{"formula": "SrAuAs (1 1 0)", "sg": "I41md", "case": "7.7 Å slab", "xc": "DFT (PBEsol)", "ionization energy [eV]": 3.85}
{"formula": "ZrP2O6F2", "case": "neutral oxygen vacancy in a sheet, 33 atoms/cell", "xc": "DFT (PBEsol)", "theoretical widest DOS gap near the Fermi level EF [eV]": 3.636, "theoretical electronic gap between occupied and empty levels [eV]": 3.636}
{"formula": "ordered CdSe0.375Te0.625", "sg": "Cm", "xc": "r2SCAN meta-GGA", "lattice parameter a [Å]": 9.044, "cell length b [Å]": 18.09, "lattice constant c [Å]": 7.831}
{"formula": "1T-PtS2", "sg": "P-3m1", "xc": "r²SCAN+rVV10+SOC", "theoretical widest DOS gap near the Fermi level EF [eV]": 0.808, "theoretical electronic gap between occupied and empty levels [eV]": 0.808, "expt.": "band gap = 0.7 eV (powder, quoted from Hulliger)"}
{"formula": "CaTiO3", "sg": "Imma", "case": "phosphorus substituting for oxygen (4-fold site), 1-in-24 replacement", "xc": "HSE06 hybrid DFT", "substitution energy E_sub [eV]": 8.01}
{"formula": "Na6H2ClF3", "sg": "Cm", "xc": "HSE06 hybrid DFT", "average distance from F to its 6 nearest neighbors [Å]": 2.406, "average distance from Cl to its 6 nearest neighbors [Å]": 2.627}
{"formula": "La5YAs6", "sg": "C2/m", "case": "neutral yttrium self-interstitial, 36 atoms per supercell, pure elements as reference", "xc": "PET-MAD-S 1.6 (machine-learned potential)", "ΔEf [eV]": 1.85}
{"formula": "Hf6MnZn5", "sg": "Immm", "xc": "DFT (PBEsol)", "bulk modulus B0 [GPa]": 134}
{"formula": "LaAuOS", "sg": "Cmme", "case": "chlorine substituting for oxygen, 1-in-8 replacement", "xc": "r2SCAN meta-GGA", "theoretical widest DOS gap near the Fermi level EF [eV]": 1.246, "theoretical electronic gap between occupied and empty levels [eV]": 0.000}
{"formula": "Hf6ZrCN6", "sg": "R3m", "xc": "HISS", "average DOS within approximately ±0.4 eV of the Fermi level [states/eV per atom]": 0.223}
{"formula": "ScNi2Cu4", "sg": "I4/mmm", "xc": "DFT (PBEsol)", "softest optical mode frequency at q = 0 (negative if unstable) [cm-1]": 112.8}
{"formula": "GaO (0 1 0)", "sg": "Immm", "case": "9.9 Å slab", "xc": "r²SCAN+rVV10", "ionization energy [eV]": 5.56}